Calculated properties

## CsReO4 (space group I41/a)
r2SCAN results
volume: 21 Å³ per atom

## Pd$_{5}$Ba (space group P6/mmm)
BEEF-vdW results
volume: 20 Å³ per atom

## SnInO$_{3}$F (space group P4$_{2}$/m)
r2SCAN results
volume: 16 Å³ per atom

## HfNI (space group Pmmn)
rev-vdW-DF2 results
volume: 24 Å³ per atom

## CoFePr$_{2}$Si$_{6}$ (space group Amm2)
r2SCAN results
volume: 16 Å³ per atom

## Na$_{7}$O$_{2}$Cl$_{3}$ (space group I4/mmm)
r2SCAN results
volume: 20 Å³ per atom

## TiO$_{2}$ (space group Pmmn)
rev-vdW-DF2 results
volume: 11 Å³ per atom
measured: TiO2 (P42/mnm): volume 10.41 Å³/atom (diffraction)

## MgCu2 (space group Fd-3m)
PBE results
volume: 15 Å³ per atom
measured: volume 14.42 Å³/atom (diffraction)

## CuNiCs$_{2}$As$_{2}$ (space group Pmc2$_{1}$)
r2SCAN results
volume: 31 Å³ per atom

## NpGeS (space group Pmmn)
r2SCAN results
volume: 22 Å³ per atom

## ZrAg$_{2}$K$_{2}$Te$_{4}$ (space group C222)
r²SCAN+rVV10 results
volume: 33 Å³ per atom

## WAl$_{3}$N$_{5}$ (space group P1)
r2SCAN results
volume: 13 Å³ per atom

## hexagonal Mg2Ni (space group P6222)
r2SCAN results
volume: 17 Å³ per atom
measured: volume 17.25 Å³/atom (diffraction)

## LuPS$_{4}$ (space group P$\bar{1}$)
r²SCAN+rVV10 results
volume: 23 Å³ per atom
measured: LuPS4 (P21/c): volume 22.95 Å³/atom (diffraction)

## Ir$_{3}$P$_{2}$ (space group P$\bar{4}$m2)
r2SCAN results
volume: 14 Å³ per atom

## TiMgNd$_{2}$O$_{6}$ (space group R$\bar{3}$)
r2SCAN results
volume: 12 Å³ per atom

## HgThAs$_{2}$O$_{8}$ (space group I$\bar{4}$)
r²SCAN+rVV10 results
volume: 12 Å³ per atom

## BaBr$_{2}$·2H$_{2}$O (space group P4/nmm)
r2SCAN results
volume: 16 Å³ per atom

## Pt3Cu2Zn (space group Immm)
r2SCAN results
volume: 14 Å³ per atom

## Ba3ZnON2 (space group P4/mmm)
r²SCAN+rVV10 results
volume: 22 Å³ per atom

## AlMoB (space group Cmcm)
PBE results
volume: 12 Å³ per atom
measured: volume 11.61 Å³/atom (diffraction)

## V$_{2}$Tl$_{4}$O$_{7}$ (space group P$\bar{3}$m1)
r²SCAN+rVV10 results
volume: 18 Å³ per atom
measured: volume 18.17 Å³/atom (293 K, diffraction)

## ordered RhSn$_{0.5}$Si$_{0.5}$ (space group Pmmn)
r2SCAN results
volume: 16 Å³ per atom

## OsRe$_{4}$TiN$_{2}$ (space group P$\bar{6}$m2), NM calculation
r2SCAN results
volume: 12 Å³ per atom